## SnSi3 [Fmm2], uniaxial [001] strain of +3%
PET-MAD-S 1.6 (machine-learned potential) results
volume per atom: 25.1 Å3/atom

## Ga3PAs2 [Imm2]
PET-MAD-S 1.6 (machine-learned potential) results
volume per atom: 21.9 Å3/atom

## cubic HfO2 [Fm-3m]
LDA results
volume per atom: 10.3 Å3/atom
measured: volume 11.15 Å³/atom (diffraction)

## TaAlSr2O6 [P4/mmm], at a pressure of 4 GPa
PBEsol results
volume per atom: 11.8 Å3/atom

## CuCo3WTa [R3m], under biaxial strain of +1% in the (0001) plane
LDA results
volume per atom: 12.0 Å3/atom

## PtAuCuAl [Pmmm], at 9 GPa
CHGNet 0.3.0 (machine-learned potential) results
remark: doubtful: it relaxed to a cell whose proportions differ from the given one's by over 8%
volume per atom: 14.1 Å3/atom

## D022 Al3Ta, uniaxial [001] strain of -1%
PBE results
volume per atom: 15.9 Å3/atom
measured: unstrained Al3Ta (I4/mmm): volume 15.75 Å³/atom (293 K, diffraction)

## Al2Cu3Rh3 [R-3m]
SevenNet-l3i5 (machine-learned potential) results
volume per atom: 13.6 Å3/atom

## cubic perovskite SnPbO3, starting from the Pm-3m structure
MACE-MPA-0 (machine-learned potential) results
volume per atom: 14.0 Å3/atom
measured: SnPbO3 (Fd-3m): volume 15.39 Å³/atom (diffraction)

## orthorhombic Ag2SO4
PBEsol results
volume per atom: 13.5 Å3/atom
measured: volume 13.40 Å³/atom (diffraction)

## Al5Cu2NiCo2 [P4mm]
SevenNet-l3i5 (machine-learned potential) results
volume per atom: 12.6 Å3/atom

## GaB2N2P [P3m1]
r²SCAN+D4 results
volume per atom: 9.4 Å3/atom